Calculated properties

MnSiF6·6H2O (P-3) by r2SCAN+U+rVV10 -> volume per atom 9.7 Å³ per atom
PtSi2 (Fm-3m) by r2SCAN -> volume per atom 16.0 Å³ per atom
C20H15NO (P-1) by r2SCAN+rVV10 -> volume per atom 9.1 Å³ per atom
LaRhH2 (P4/mmm) by r2SCAN -> volume per atom 13.1 Å³ per atom
Li2BeGeS4 (I-4) by r2SCAN -> volume per atom 18.4 Å³ per atom
BaCa14Mg (Amm2) by r2SCAN -> volume per atom 43.0 Å³ per atom
Y2Ir4Ga3Al (P-4m2) by r2SCAN -> volume per atom 17.9 Å³ per atom
Mn2Pd6B (P4/mmm) by r2SCAN -> volume per atom 14.4 Å³ per atom
ErFe6Sn6 (Cmcm) by r2SCAN -> volume per atom 17.4 Å³ per atom; vs experimental value: volume = 17.15 Å³/atom (diffraction)
SrPd2SnSb (P4/nmm) by r2SCAN -> volume per atom 23.1 Å³ per atom
ScNbRh2 (P4/mmm) by r2SCAN -> volume per atom 16.1 Å³ per atom
CaNbGe3 (P63/mmc) by r2SCAN -> volume per atom 20.4 Å³ per atom
Rb3TlTh2Se6 (C2/m) by r2SCAN+rVV10 -> volume per atom 33.8 Å³ per atom
Bi3SbSe3 (P21/m) by r2SCAN+rVV10 -> volume per atom 32.0 Å³ per atom
Na2NdYSe4 (P2/m) by r2SCAN+rVV10 -> volume per atom 26.0 Å³ per atom
Ba2PdTiO6 (Fm-3m) by r2SCAN -> volume per atom 12.8 Å³ per atom
ScRhGe (Pnma) by r2SCAN -> volume per atom 16.6 Å³ per atom
Zr2Ti3Bi2 (C2/m) by r2SCAN -> volume per atom 21.8 Å³ per atom
La2Au3Zn (Fmmm) by r2SCAN -> volume per atom 23.8 Å³ per atom
BaLaCu2Si2 (P-3m1) by r2SCAN -> volume per atom 23.4 Å³ per atom
Nb6FeRh (Pm-3) by r2SCAN -> volume per atom 16.9 Å³ per atom
RbBa2BiO5 (Immm) by r2SCAN -> volume per atom 19.1 Å³ per atom
Hf2VFe3 (R-3m) by r2SCAN -> volume per atom 14.9 Å³ per atom
CuCrTaO6 (P42nm) by r2SCAN+U -> volume per atom 10.3 Å³ per atom
Cs3ThPu2Te6 (C2/m) by r2SCAN+rVV10 -> volume per atom 41.4 Å³ per atom
TlInHfBr6 (P-31c) by r2SCAN+rVV10 -> volume per atom 35.8 Å³ per atom
Na6MoN4 (P63mc) by r2SCAN -> volume per atom 14.6 Å³ per atom
Ti4MnAl3 (P4/mmm) by r2SCAN -> volume per atom 15.4 Å³ per atom
CaAc2ZrO6 (P21/c) by r2SCAN -> volume per atom 15.3 Å³ per atom
RbAg2IrBr8 (P-1) by r2SCAN+rVV10 -> volume per atom 28.8 Å³ per atom
Nb6Rh5Ir (Immm) by r2SCAN -> volume per atom 15.7 Å³ per atom
La4AgSiN (Cmcm) by r2SCAN -> volume per atom 27.8 Å³ per atom